Simulation summary

HSE03 gives trigonal HfPRh (space group P31m) a density of states within about 0.4 eV of the Fermi level of 0.356 states/eV per atom.
HSE06@PBE gives a sheet of BiTeCl (space group P63mc) (3 layers) a theoretical band gap of 0.91 eV. In experiments on BiTeCl (P63mc), the band gap is 0.77 eV (an absorption edge that doping may raise slightly, at 5 K, by infrared transmission, on thin flakes).